DFT results

| Crystal | Symmetry | Case | observed | Theory | Remark | V/N [Å^3/atom] |
|---|---|---|---|---|---|---|
| HfPbNSb | P3m1, no. 156 | - | - | GGA-PBE | - | 24 |
| Nb2WMoS8 | Pmm2 | +1% uniaxial strain along [100] | - | GFN1-xTB (tight binding) | doubtful: this method may have relaxed the cell to another structure than the given one | 17 |
| PtSnSSe3 | P3m1, no. 156 | - | - | PBE+D3(BJ) | - | 22 |
| copper iron selenide CuFe5Se6 | P-3m1, no. 164 | - | - | SevenNet-l3i5 (machine-learned potential) | - | 16 |
| antifluorite Rb2Te | Fm-3m, no. 225 | - | - | r2SCAN+D3(BJ) | - | 51 |
| CrB-type NiZr | - | -1.6% biaxial strain in the (001) plane | unstrained NiZr (Cmcm): volume = 16.65 Å³/atom (diffraction) | PET-OMAD-S (machine-learned potential) | - | 16 |
| Mo4Se5Te3 | Pm | -1% biaxial strain in the (001) plane | - | SevenNet-0+D3(BJ) (machine-learned potential) | - | 22 |
| alpha-BeSO4 | - | -2% uniaxial strain along [110] | unstrained BeSO4 (I-4): volume = 11.59 Å³/atom (diffraction) | PBE+D3(BJ) | - | 11 |
| Ge2SiN4 | I-42d | -2.4% biaxial strain in the (001) plane | - | GGA-PBEsol | - | 11 |
| B2NP | R3m, no. 160 | +2% biaxial strain in the (0001) plane | - | GGA-PBE | - | 9 |
| NbCu2 | P6422 | at 4.5 GPa | - | PET-MAD-S 1.6 (machine-learned potential) | - | 14 |
| MgZnO2 | Cm | +3% uniaxial strain along [010] | - | GGA-PBE | - | 12 |
| PbO | P42/mmc | - | PbO (P4/nmm): volume = 19.64 Å³/atom (diffraction) | r²SCAN | - | 20 |
| ZrNbMo2N4 | P2/m | -0.75% biaxial strain in the (001) plane | - | r²SCAN | - | 11 |
| HfGe2SiO8 | C2/m, no. 12 | - | - | r²SCAN | - | 10 |
| InAgSeS | I212121, no. 24 | - | - | r²SCAN | - | 26 |